Computed values

Formula & Space group & System & experiment & Method & Remark & Atomic volume [Å3/atom] \\
\hline
2H-tungsten diselenide & P6$_{3}$/mmc & uniaxial strain ε = -0.8% along [1$\bar{1}$00] & unstrained WSe2 (P63/mmc): volume = 20.15 Å³/atom (diffraction) & GFN1-xTB (tight binding) & - & 18.7 \\
trigonal Ga$_{3}$PSb$_{2}$ & P3m1 & uniaxial strain ε = +3% along [11$\bar{2}$0] & - & PBEsol & - & 26.0 \\
CuAu-type InGaP$_{2}$ & - & - & - & PBE & - & 23.8 \\
rhombohedral NaBiZr$_{2}$O$_{6}$ & R3 & biaxial ε$_{∥}$ = -1%, (10$\bar{1}$0) plane & - & MACE-MPA-0+D3(BJ) (machine-learned potential) & - & 13.7 \\
rhombohedral Zn$_{5}$Se$_{2}$Te$_{3}$ & R3m & - & - & SevenNet-0+D3(BJ) (machine-learned potential) & - & 25.9 \\
rhombohedral germanium telluride & - & - & GeTe (Fm-3m): volume = 27.27 Å³/atom (diffraction) & PBEsol & - & 26.0 \\
tetragonal Sn$_{4}$ZnTe$_{5}$ & I4/mmm & - & - & PET-OMAD-S (machine-learned potential) & - & 29.3 \\
WPt3 & I4/mmm & - & - & r2SCAN & - & 15.2 \\
rock-salt germanium carbide & - & biaxial ε$_{∥}$ = -1.5%, (001) plane & - & r2SCAN & - & 10.1 \\
triclinic Bi$_{3}$AsO$_{7}$ & P$\bar{1}$ & biaxial ε$_{∥}$ = -1%, (001) plane & - & SevenNet-l3i5 (machine-learned potential) & - & 14.4 \\
WMo6 & Fmmm & -1% biaxial strain in the (010) plane & - & EAM (force field) & - & 15.5 \\
rock-salt europium monoxide & - & uniaxial strain ε = -0.5% along [111] & unstrained EuO (Fm-3m): volume = 17.01 Å³/atom (diffraction) & MACE-MPA-0 (machine-learned potential) & - & 16.4 \\
Zr6NbN7 & R-3m & - & - & MACE-MPA-0 (machine-learned potential) & - & 12.1 \\
monoclinic HfTi$_{5}$N$_{6}$ & C2/m & uniaxial strain ε = +1.6% along [100] & - & MACE-MPA-0 (machine-learned potential) & - & 10.1 \\
tetragonal FeCo$_{3}$ & P4/mmm & - & - & PET-OMat-S (machine-learned potential) & - & 11.1 \\
rhombohedral Ta$_{2}$Nb$_{2}$C$_{3}$Si & R3m & uniaxial strain ε = -1.5% along [0001] & - & LDA & - & 12.2 \\
orthorhombic MnFe$_{3}$Ni$_{3}$Co & Pmm2 & - & - & MEAM (force field) & - & 11.5 \\
SnSiO4 & P2 & +1.5% uniaxial strain along [100] & - & PBEsol & - & 14.0 \\
tetragonal HfZr$_{3}$Se$_{8}$ & I$\bar{4}$2m & - & - & MACE-MPA-0 (machine-learned potential) & - & 24.6 \\
Mg3V2As3 & R32 & - & - & PET-OMat-S (machine-learned potential) & - & 17.8 \\
rhombohedral Cd2AlNbS6 & R3 & biaxially strained by +0.75% in the (11-20) plane & - & PBE & - & 21.8 \\
rock-salt yttrium nitride & Fm$\bar{3}$m & uniaxial strain ε = +1.6% along [110] & unstrained YN (Fm-3m): volume = 14.50 Å³/atom (diffraction) & PBE & - & 14.8 \\
monoclinic HfNbIr$_{2}$O$_{8}$ & C2/m & uniaxial strain ε = -1% along [001] & - & PBEsol & - & 11.3 \\
Mn3SnN & R-3m & at 8 GPa & - & PET-OMat-S (machine-learned potential) & doubtful & 11.2 \\